We ran DFT (PBE) on a (111) film of LaH2 (about 10 Å thick, with I for the outermost H) and found that its work function φ is 4.13 eV.
We ran DFT (PBEsol) on a two-dimensional (2D) nanosheet of ordered HfSe₀.₇₅S₀.₂₅Te (remark: doubtful) and found that its work function φ is 4.77 eV.
We ran PBE+D3(BJ) on a two-dimensional (2D) nanosheet of trigonal PtSeTe in P3m1 (layer count 3) (remark: doubtful) and found that its work function φ is 5.18 eV.
When a sheet of HfSTe in P3m1 (3 layers) is calculated with DFT-LDA (remark: doubtful), the work function φ is 5.17 eV.
We ran DFT (PBE) on a tetragonal Fe₂NiO₃(001) slab in I4/mmm (film 19.5 angstroms in thickness) (remark: doubtful) and found that its work function φ is 3.91 eV.
We ran DFT (PBEsol) on a monoclinic IrPd₃(010) slab in P2₁/m (film 7.7 angstroms in thickness) and found that its work function φ is 5.29 eV.
When an orthorhombic MgPb(001) slab in Pmma (film 10.7 angstroms in thickness) is calculated with DFT (PBEsol), the work function φ is 3.80 eV.
We ran DFT-LDA on a tetragonal AsNb(100) slab in I4₁md (film 5.2 angstroms in thickness) and found that its work function φ is 4.70 eV.
When a film, in (100) orientation, of BiIn (~12 Å thick, outermost Bi replaced by Sb) is calculated with DFT-LDA, the work function φ is 4.48 eV.
We ran DFT (PBEsol) on an orthorhombic AsNiP(010) slab in Pca2₁ (film 11.1 angstroms in thickness) and found that its work function φ is 4.71 eV.
We ran DFT (r2SCAN) on an orthorhombic Ni₃Sn(100) slab in Pmmn (film 8.4 angstroms in thickness) and found that its work function φ is 4.80 eV.
Measurements on C (graphene, P63/mmc) find a work function of 4.39 eV (monolayer, threshold X-PEEM). When a two-dimensional (2D) nanosheet of 3R graphite (C) (1 ML) is calculated with rev-vdW-DF2, the work function φ is 4.39 eV.
When an orthorhombic PdPtSi₂Ti₂(100) slab in Pmn2₁ (film 3.8 angstroms in thickness) is calculated with DFT (PBE), the work function φ is 4.47 eV.
We ran DFT-LDA on the (100) surface of Zr2Si in I4/mcm (13.1 Å film) and found that its work function φ is 3.13 eV.
When an orthorhombic NiSi₂Ti(100) slab in Pmn2₁ (film 5.7 angstroms in thickness) is calculated with DFT (r2SCAN), the work function φ is 4.48 eV.
We ran revPBE on a zincblende BiGa(110) slab in F4̄3m (film 11.2 angstroms in thickness) (remark: doubtful) and found that its work function φ is 3.93 eV.
When an orthorhombic Al₅Ni(100) slab in Cmmm (film 7.8 angstroms in thickness) is calculated with revPBE, the work function φ is 4.18 eV.
When a film, in (112̄0) orientation, of Zr (~8 Å thick, outermost Zr replaced by Hf) is calculated with DFT-LDA (remark: doubtful), the work function φ is 3.41 eV.
We ran DFT (PBEsol) on the (001) surface of WMo2Si6 in C222 (19.7 Å film) and found that its work function φ is 4.23 eV.
Experiment gives MnTe (P63/mmc) a work function of 5.14 eV (film, UPS). When an alpha-MnTe(101̄0) slab in P6₃/mmc (film 3.7 angstroms in thickness) is calculated with DFT-LDA (remark: not the ground state), the work function φ is 4.75 eV.
We ran revPBE on a tetragonal PSnSr(100) slab in P4/nmm (film 6.5 angstroms in thickness) and found that its work function φ is 2.88 eV.
When Pb at the In position (Pb_In) (next to 1 S and 3 Se) in a sheet of In₂SSe₂ (dopant: Pb, 12.5%) is calculated with DFT (PBE) (remark: doubtful), the work function φ is 5.83 eV.
As measured, the (0001) surface of Co (P63/mmc) has a work function of 5.1 eV (hcp, (0001) face, 300 K, photoemission). We ran DFT (PBE) on a hcp Co(0001) slab (film 15.8 angstroms in thickness) and found that its work function φ is 5.03 eV.
When a film, in (110) orientation, of CoNiSi₂ (~9 Å thick ({110} of the parent tetragonal lattice), outermost Co replaced by Cu) is calculated with DFT (r2SCAN), the work function φ is 4.70 eV.
We ran DFT (r2SCAN) on a film, in (100) orientation, of Ge₂NiPd (about 9 Å thick, orientation given in the ordered crystal's axes, with platinum in place of the outermost nickel) and found that its work function φ is 4.84 eV.
When a sheet of O1-CoO2 in P-3m1 (2 layers) is calculated with r2SCAN+D3(BJ), the work function φ is 8.08 eV.
When a film, in (111) orientation, of Sc (~8 Å thick, outermost Sc replaced by Ti) is calculated with DFT (PBEsol) (remark: doubtful), the work function φ is 4.03 eV.
We ran DFT-LDA on a two-dimensional (2D) nanosheet of rhombohedral GeSb₂Te₄ in R3m (layer count 2) (remark: doubtful) and found that its work function φ is 3.71 eV.
We ran DFT (r2SCAN) on the (001) surface of Ru2Al3 in I4/mmm (14.3 Å film) and found that its work function φ is 3.29 eV.
We ran DFT (PBE) on the (001) surface of Cu3Al2 in C2/m (4.3 Å film) and found that its work function φ is 4.42 eV.
When a two-dimensional (2D) nanosheet of Cl₆FeSc is calculated with DFT (PBE) (remark: doubtful), the work function φ is 6.47 eV.
We ran DFT-LDA on a sheet of PbSiAs2 in R3m (3 layers) (remark: doubtful) and found that its work function φ is 3.74 eV.